DFT results

Crystal; Symmetry; System; experimental value; Theory; Result
Th2GeO2; P-3m1; -; -; r2SCAN; volume 20.0 Å³/atom
defect chalcopyrite mercury thiogallate; -; -; refractive index = 2.337 (at 10400 nm, along c, 298 K), size of the birefringence = 0.06 (defect chalcopyrite, approximate); HSE06, on the structure from r2SCAN+rVV10, of the electrons alone, at long wavelengths; "refractive index in HSE06 2.407; birefringence in HSE06 0.053"
1T-platinum diselenide; -; -; -; r2SCAN+D4; step in the vacuum level across a free layer 0.00 eV
Zr2Mn3P; P63/mmc; -; -; r2SCAN; magnetic moment 0.00 μB/atom
NiPdAs; P-62m; -; -; r2SCAN; "shear modulus 26 GPa; Young's modulus 75 GPa"
Cu4TiSe4; P-42m; -; -; PBE; formation energy -0.48 eV/atom
double perovskite Ca2AlNbO6; -; -; -; PBE; "density 4.34 g/cm³; energy above competing phases -5 meV/atom; cohesive energy 6.29 eV/atom"
L12 Mn3Ge; Pm-3m; -; -; PBE; "density 7.78 g/cm³; energy above competing phases 38 meV/atom; cohesive energy 3.91 eV/atom; states at Fermi level 0.71 per eV per atom"
Hf2BTe; P63/mmc; -; -; r2SCAN+rVV10; "density 11.11 g/cm³; cohesive energy 6.43 eV/atom; states at Fermi level 0.467 per eV per atom"
Rb4AuI3; I4/mmm; -; -; r2SCAN; formation energy -1.35 eV/atom
cubic potassium antimonide; -; -; volume = 38.29 Å³/atom (diffraction); r2SCAN+rVV10; volume 36.8 Å³/atom
Eu2PBr; R-3m; -; -; r2SCAN+rVV10; formation energy -1.83 eV/atom
CaOsRh2B2; Cmmm; -; -; r2SCAN; "density 9.65 g/cm³; energy above competing phases 71 meV/atom; cohesive energy 6.09 eV/atom; states at Fermi level 0.37 per eV per atom"
Cr2O3F; Pmn21; -; -; r2SCAN+U; formation energy -2.35 eV/atom
LaHTe; P63/mmc; -; -; HSEsol; "calculated least direct gap 2.55 eV; density 6.72 g/cm³; energy above competing phases 18 meV/atom"
KNbS2; P-6m2; -; -; r2SCAN; magnetic moment 0.00 μB/atom
IrBi2; Pnnm; -; -; r2SCAN; "density 13.30 g/cm³; energy above competing phases 22 meV/atom; cohesive energy 3.93 eV/atom; states at Fermi level 0.39 per eV per atom"
Li2Si2O5; Ccc2; -; volume = 11.23 Å³/atom (293 K, diffraction); r2SCAN; volume 11.3 Å³/atom
K2Mg(CO3)2 (potassium magnesium carbonate); R-3m; -; bulk modulus = 57 GPa (single crystal, synchrotron single-crystal XRD in a diamond-anvil cell); AFQMC on the volume (with the RPA's size correction and r2SCAN+rVV10's curve); "volume by AFQMC 11.88 Å³ per atom; bulk modulus by AFQMC 59 GPa"
Sr3Ir4Sn4; I-43m; -; -; r2SCAN; "density 9.37 g/cm³; cohesive energy 4.85 eV/atom; states at Fermi level 0.69 per eV per atom"
NbBe4Al; Cmmm; spin-restricted; -; r2SCAN; volume 10.8 Å³/atom
Ni2Sb3Te; R-3; -; -; r2SCAN; volume 20.8 Å³/atom
C3PO2; P1; -; -; r2SCAN; volume 12.1 Å³/atom
MgV2O4; P1; -; -; r2SCAN+U; calculated band gap 1.21 eV
ScMgGe; P-62m; -; -; r2SCAN; "density 4.00 g/cm³; energy above competing phases 69 meV/atom; cohesive energy 3.79 eV/atom; states at Fermi level 0.34 per eV per atom"
LaSc2Al6; I41/amd; -; -; PBE; "density 3.64 g/cm³; energy above competing phases 44 meV/atom; cohesive energy 4.12 eV/atom; states at Fermi level 0.80 per eV per atom"
Cr2VSe4; C2/m; -; -; r2SCAN; volume 19.6 Å³/atom
LaRhPtGeSi; P4/nmm; -; -; r2SCAN; formation energy -1.11 eV/atom
NbTc2Sb(111) surface; Fm-3m; -; -; r2SCAN+rVV10; surface energy 2.70 J/m2
SrFeO3 (strontium ferrate(IV)); P63/mmc; -; SrFeO3 (Pm-3m): band gap = 0.0 eV (film, ellipsometry); r2SCAN; calculated band gap 0.00 eV
Fe2S3 (iron(III) sulfide); C2/m; -; -; r2SCAN; "largest atomic moment 3.47 μB; magnetisation 0.00 T; size of the spin polarisation at Fermi level 7 %"
YMgSi; Pnma; -; -; r2SCAN; formation energy -0.59 eV/atom